Computed values

| formula | symmetry | system | functional | remark | mean atomic volume [Å³/atom] | experimental value |
|---|---|---|---|---|---|---|
| triclinic AlTlCu$_{2}$SeS$_{3}$ | #1 | - | PET-OMAD-S+D3(BJ) (machine-learned potential) | - | 20.0 | - |
| rhombohedral Ga$_{5}$P$_{3}$AsSb | #160 | - | GGA-PBEsol | - | 22.2 | - |
| LuTaO4 | P2/c | +1.6% uniaxial strain along [010] | GGA-PBEsol | - | 11.9 | unstrained LuTaO4 (P2/c): volume = 11.92 Å³/atom (diffraction) |
| tetragonal Zn$_{2}$Mg$_{3}$Te$_{5}$ | #119 | - | GGA-PBEsol | - | 31.1 | - |
| orthorhombic F | #64 | - | HSE06+D3 | doubtful: two programs disagree under rVV10 | 15.6 | - |
| cubic AlYLuMg | #216 | - | GGA-PBEsol | - | 23.3 | - |
| tetragonal AlIn$_{2}$Sc | #123 | - | PET-OMAD-S (machine-learned potential) | - | 20.3 | - |
| Zr2RuSi2 | Immm | -0.5% uniaxial strain along [001] | PET-OMat-S (machine-learned potential) | - | 16.8 | - |
| MgCr2O5 | Cmcm | - | GGA-PBEsol | - | 12.3 | - |
| tetragonal FeCo$_{4}$Sc$_{5}$ | #123 | - | GGA-PBEsol | - | 14.5 | - |
| Mg6GeO8 | Fm-3m | - | PET-OMAD-S (machine-learned potential) | - | 9.9 | - |
| orthorhombic SnGe$_{4}$Si | #44 | at 3 GPa | r²SCAN | - | 23.3 | - |
| tetragonal ZnNbSc$_{2}$ | #123 | -2.4% biaxial strain in the (100) plane | PET-OMat-S (machine-learned potential) | - | 19.2 | - |
| tetragonal CdZnMg$_{2}$O$_{4}$ | #82 | - | r²SCAN | - | 12.8 | - |
| tetragonal TlF | #129 | - | r2SCAN+rVV10+SOC | - | 20.2 | volume = 21.91 Å³/atom (diffraction) |
| hexagonal Zn$_{3}$Ag$_{2}$Sc | #191 | - | vdW-DF-C09 | - | 16.6 | - |
| CsCl-type KH | - | -2.4% biaxial strain in the (001) plane | LDA | - | 16.2 | unstrained KH (Fm-3m): volume = 23.15 Å³/atom (diffraction) |
| orthorhombic AgCuY | #63 | - | r²SCAN | - | 19.6 | - |
| rhombohedral YLiS$_{2}$ | #166 | - | GGA-PBEsol | - | 19.6 | - |
| tetragonal AlPd$_{2}$Nb | #123 | at 8 GPa | GGA-PBEsol | - | 14.3 | - |
| orthorhombic SnGe$_{3}$O$_{8}$ | #71 | - | MS-PBEl | - | 10.3 | - |
| tetragonal AlCo$_{3}$ | #139 | - | SOGGA | - | 10.9 | - |
| tetragonal Ru$_{2}$CaSb$_{2}$ | #139 | - | MS-PBEl | - | 21.7 | - |
| tetragonal RuSrP | #129 | -1.6% biaxial strain in the (001) plane | GGA-PBEsol | - | 23.1 | - |